Formula	Symmetry	System	Theory	Remark	Result	lab value
CS$_{3}$Sc$_{4}$	Cmmm	-	r2SCAN	-	lattice parameter a 7.301 Å; cell parameter along the b axis 10.22 Å; cell parameter along the c axis 3.561 Å; calculated density 3.600 g/cm^3; mean distance to the closest neighbouring atom 2.446 Å; mean interatomic distance between scandium and its 6 nearest neighbouring atoms 2.559 Å	-
Cu$_{9}$Hf$_{2}$Sc	C2/m	Au$_{Cu}$ (site 3 of 3), 1 of 27 replaced	r2SCAN	-	lattice parameter a 8.607 Å; cell parameter along the b axis 4.900 Å; cell parameter along the c axis 8.602 Å; mean dopant–neighbour distance over the 7 closest atoms 2.568 Å; change in average atomic volume 1.396 %	-
HfNi6Sb	P4/mmm	Zr substituting for Hf, 1 in 4	r2SCAN	-	lattice parameter a 3.705 Å; cell parameter along the c axis 7.346 Å; mean dopant–neighbour distance over the 12 closest atoms 2.622 Å; change in average atomic volume 0.227 %	-
AgAlBaH$_{6}$	F$\bar{4}$3m	Ga$_{Al}$, 1 of 4 replaced	PBEsol	-	lattice parameter a 7.661 Å; mean dopant–neighbour distance over the 6 closest atoms 1.822 Å; change in average atomic volume -0.199 %	-
Co$_{3}$Fe$_{2}$Pt$_{5}$	P4/mmm	Ir$_{Pt}$ (site 1 of 3), 20% Ir substitution	PBEsol	-	lattice parameter a 2.660 Å; cell parameter along the c axis 18.24 Å; mean dopant–neighbour distance over the 12 closest atoms 2.580 Å; change in average atomic volume -1.847 %	-
PdSi$_{3}$Sr	I4mm	As$_{Si}$ (5-fold site), 1 of 27 replaced	r2SCAN	-	lattice parameter a 4.313 Å; mean dopant–neighbour distance over the 5 closest atoms 2.654 Å; change in average atomic volume 0.487 %	-
Nb5Si3	Fmmm	Au substituting for Si (site 2 of 3), 1 in 12	r2SCAN	-	lattice parameter a 9.367 Å; cell parameter along the b axis 9.350 Å; cell parameter along the c axis 11.94 Å; mean dopant–neighbour distance over the 9 closest atoms 2.680 Å; change in average atomic volume 1.458 %	-
Rb2PdI2Br4	I4/mmm	Te substituting for Br, 1 in 16	r2SCAN	-	lattice parameter a 8.423 Å; cell parameter along the c axis 8.935 Å; d$_{avg}$ (doped site to nearest atom) 2.591 Å; change in average atomic volume 0.527 %	-
AgAu$_{4}$Ba$_{2}$Zn$_{3}$	C222	-	r2SCAN	-	lattice parameter a 6.683 Å; cell parameter along the b axis 6.758 Å; cell parameter along the c axis 10.25 Å	-
CdMgTe$_{2}$	R3m	Ga$_{Mg}$ (site 1 of 2), 1 of 8 replaced	r2SCAN	-	lattice parameter a 4.613 Å; cell parameter along the c axis 45.02 Å; mean dopant–neighbour distance over the 4 closest atoms 2.823 Å; change in average atomic volume 0.143 %	-
CaO$_{4}$W	I4$_{1}$/amd	vanadium on the W site, 1 of 6 replaced	HSE06	-	lattice parameter a 7.381 Å; cell parameter along the c axis 6.637 Å; mean dopant–neighbour distance over the 4 closest atoms 1.697 Å; change in average atomic volume -0.837 %	-
Cu$_{2}$PuSi$_{2}$	I4/mmm	Ag$_{Cu}$, 1 of 10 replaced	PBEsol	not the ground state	lattice parameter a 3.960 Å; cell parameter along the c axis 9.951 Å; mean dopant–neighbour distance over the 4 closest atoms 2.471 Å; change in average atomic volume 1.802 %	-
Mg$_{2}$Pb$_{5}$S$_{5}$Se$_{2}$	Cm	-	r2SCAN	-	lattice parameter a 7.098 Å; cell parameter along the b axis 4.098 Å; cell parameter along the c axis 24.02 Å	-
Ag$_{2}$GaZn$_{8}$	C2/m	-	r2SCAN	-	lattice parameter a 13.72 Å; cell parameter along the b axis 3.796 Å; cell parameter along the c axis 6.532 Å; calculated density 8.049 g/cm^3; mean distance to the closest neighbouring atom 2.617 Å; ∠(a, c) of the conventional cell 101.2 degrees	-
CrN$_{6}$TiZr$_{4}$	P3m1	O$_{N}$ (site 3 of 6), 1 of 24 replaced	PBEsol	-	lattice parameter a 3.155 Å; cell parameter along the c axis 15.02 Å; mean dopant–neighbour distance over the 6 closest atoms 2.313 Å; change in average atomic volume -0.005 %	-
Ag3AuSe2	R32	Pb substituting for Ag, 1 in 12	r2SCAN	-	lattice parameter a 7.517 Å; cell parameter along the c axis 8.640 Å; mean dopant–neighbour distance over the 8 closest atoms 3.068 Å; change in average atomic volume 3.969 %	-
SnYbZn	P6$_{3}$mc	-	r2SCAN	-	lattice parameter a 4.625 Å; cell parameter along the c axis 7.371 Å; calculated density 8.688 g/cm^3; mean distance to the closest neighbouring atom 2.833 Å; shortest interatomic distance 2.747 Å	a = 4.649, c = 7.476 Å (diffraction)
Mg$_{3}$Ni$_{4}$Ti	P4/mmm	-	r2SCAN	-	lattice parameter a 2.990 Å; cell parameter along the c axis 12.31 Å; calculated density 5.362 g/cm^3; mean distance to the closest neighbouring atom 2.580 Å; shortest interatomic distance 2.508 Å	-
InScZr$_{4}$	C2/m	Hf$_{Sc}$, 1 of 6 replaced	r2SCAN	-	lattice parameter a 4.440 Å; cell parameter along the b axis 14.27 Å; cell parameter along the c axis 4.340 Å; mean dopant–neighbour distance over the 12 closest atoms 3.192 Å; change in average atomic volume -0.483 %	-
Hf3In4	P4/mbm	-	r2SCAN	-	lattice parameter a 10.22 Å; cell parameter along the c axis 3.112 Å	-
Mg4Ag2Cu	R-3m	Al substituting for Mg (11-fold site), 1 in 16	r2SCAN	-	lattice parameter a 4.573 Å; cell parameter along the c axis 21.76 Å; mean dopant–neighbour distance over the 11 closest atoms 2.952 Å; change in average atomic volume -1.168 %	-
chalcopyrite AgInS$_{2}$	-	vanadium on the Ag site, 25% V substitution	r2SCAN	-	lattice parameter a 5.949 Å; cell parameter along the c axis 11.11 Å; mean dopant–neighbour distance over the 4 closest atoms 2.419 Å; change in average atomic volume -0.168 %	-
ζ′-Au$_{5}$Sn	-	Fe$_{Sn}$, 1 of 4 replaced	r2SCAN	-	lattice parameter a 5.054 Å; cell parameter along the c axis 14.69 Å; mean dopant–neighbour distance over the 12 closest atoms 2.874 Å; change in average atomic volume -1.781 %	-
cubic Laves phase Cr$_{2}$Nb	-	vanadium on the Cr site, 1 of 16 replaced	r2SCAN	-	lattice parameter a 6.927 Å; mean dopant–neighbour distance over the 6 closest atoms 2.477 Å; change in average atomic volume 0.575 %	-